First-principles data

Calculations on LiPd2Pb [Fm-3m] with AM05 yield a mean atomic volume of 16.2 Å³/atom. As measured, it has a volume of 16.26 Å³/atom (diffraction).

With LDA, we obtain for rhombohedral magnesium zinc sulfide (Mg2Zn3S5) [R3m] a mean atomic volume of 20.1 Å³/atom.

Calculations on 2H-WSe2 [P6_3/mmc] (under 6 GPa pressure) with MACE-MPA-0+D3(BJ) (machine-learned potential) yield a mean atomic volume of 19.0 Å³/atom. Experiment gives WSe2 (P63/mmc) at ambient pressure a volume of 20.15 Å³/atom (diffraction).

Calculations on orthorhombic yttrium silver chromium oxide (YAgCr2O6) [Pmn2_1] with PBE+U yield a mean atomic volume of 11.2 Å³/atom.

With optB88-vdW, we obtain for monoclinic molybdenum niobium titanium oxide (MoNbTi2O8) [C2/m] (under 8 GPa pressure) a mean atomic volume of 10.8 Å³/atom.

Calculations on hexagonal V2SbTe2 [P6_3/mmc] with rev-vdW-DF2 yield a mean atomic volume of 23.3 Å³/atom.

With r²SCAN+rVV10, we obtain for tetragonal Nb2Cr2CN [P4mm] a mean atomic volume of 11.4 Å³/atom.

Calculations on orthorhombic barium strontium hafnium oxide (BaSrHf2O6) [Pmm2] (+3.6% uniaxial deformation along [001]) with PET-OMAD-S (machine-learned potential) yield a mean atomic volume of 14.3 Å³/atom.

Calculations on AlB2-type TaB2 [P6/mmm] (under 2 GPa pressure) with PBEsol yield a mean atomic volume of 9.0 Å³/atom. As measured, TaB2 (P6/mmm) at ambient pressure has a volume of 8.98 Å³/atom (diffraction).

With SevenNet-0 (machine-learned potential), we obtain for monoclinic PdTeSe [P2_1/c] (+1.6% uniaxial deformation along [001]) (remark: doubtful: this method may have relaxed the cell to another structure than the given one) a mean atomic volume of 22.8 Å³/atom.

With PET-OMat-S (machine-learned potential), we obtain for AuIn3 [Pm-3n] a mean atomic volume of 24.6 Å³/atom.

With PBE, we obtain for rock salt TiC (under 3 GPa pressure) a mean atomic volume of 10.1 Å³/atom. In the lab, TiC (Fm-3m) at ambient pressure shows a volume of 10.13 Å³/atom (diffraction).

With Stillinger-Weber (force field), we obtain for orthorhombic cadmium mercury sulfide (CdHg2S3) [Imm2] a mean atomic volume of 25.0 Å³/atom.

Calculations on rock salt CsI with r2SCAN yield a mean atomic volume of 59.2 Å³/atom. When CsI (Pm-3m) is measured, the volume is 47.62 Å³/atom (diffraction).

With EAM (force field), we obtain for monoclinic PtPdAu2 intermetallic [P2/m] (+0.75% uniaxial deformation along [100]) a mean atomic volume of 15.8 Å³/atom.

Calculations on trigonal SnSi2CGe2 [P3m1] (under 8 GPa pressure) with LDA yield a mean atomic volume of 16.0 Å³/atom.

With PET-OMat-S (machine-learned potential), we obtain for monoclinic Sn2CSiO8 [C2] (+3% equibiaxial strain in (100)) a mean atomic volume of 14.7 Å³/atom.

Calculations on orthorhombic LaScO3 [Pnma] (+1.5% uniaxial deformation along [100]) with MACE-MPA-0 (machine-learned potential) yield a mean atomic volume of 13.6 Å³/atom. Experiment gives unstrained LaScO3 (Pnma) a volume of 13.31 Å³/atom (diffraction).

With PBE, we obtain for MgGeO3 [R32] (+0.8% biaxial strain in the (11-20) plane) a mean atomic volume of 10.1 Å³/atom. In experiments on unstrained MgGeO3 (C2/c), the volume is 10.88 Å³/atom (293 K, diffraction).

With PBEsol, we obtain for monoclinic NaBO2 [P2_1/c] a mean atomic volume of 13.2 Å³/atom. In the lab, NaBO2 (R-3c) shows a volume of 11.08 Å³/atom (diffraction).

With GFN1-xTB (tight binding), we obtain for WMoS2Se2 [P-6m2] (remark: doubtful: it relaxed to a cell whose proportions differ from the given one's by over 8%) a mean atomic volume of 18.2 Å³/atom.

Calculations on monoclinic SnSi5C6 [Cm] (-1.2% equibiaxial strain in (001)) with MACE-MPA-0 (machine-learned potential) yield a mean atomic volume of 11.3 Å³/atom.

Calculations on AuCuSnBi [P3m1] with PBE yield a mean atomic volume of 23.0 Å³/atom.

With PBEsol, we obtain for tetragonal yttrium aluminum oxide (YAlO3) [I4/mcm] (under 2 GPa pressure) a mean atomic volume of 9.9 Å³/atom. Measurements on YAlO3 (P63/mmc) at ambient pressure find a volume of 12.34 Å³/atom (diffraction).

Calculations on luzonite AlGa3As4 [P-43m] with PBEsol+D3 yield a mean atomic volume of 22.7 Å³/atom.

With PBE, we obtain for VCoSi [Pnma] a mean atomic volume of 12.0 Å³/atom. Experimentally, it has a volume of 12.23 Å³/atom (293 K, diffraction).

Calculations on hexagonal GeTe [P6_3mc] with optB88-vdW yield a mean atomic volume of 36.2 Å³/atom. Experiment gives GeTe (Fm-3m) a volume of 27.16 Å³/atom (diffraction).

With r2SCAN, we obtain for cubic V6SiAs [Pm-3] (-1% uniaxial deformation along [001]) a mean atomic volume of 12.9 Å³/atom.

Calculations on rhombohedral scandium aluminum nitride (ScAlN2) [R-3m] with PBE yield a mean atomic volume of 10.0 Å³/atom.

Calculations on tetragonal cadmium tin oxide (CdSn3O4) [P4mm] with PBE+D3(BJ) yield a mean atomic volume of 17.6 Å³/atom.

Calculations on tetragonal strontium titanium cobalt oxide (Sr2TiCoO6) [P4/mmm] with PBEsol yield a mean atomic volume of 11.1 Å³/atom.

Calculations on hexagonal MoSeTe [P-6m2] (+1% equibiaxial strain in (0001)) with rev-vdW-DF2 yield a mean atomic volume of 23.2 Å³/atom.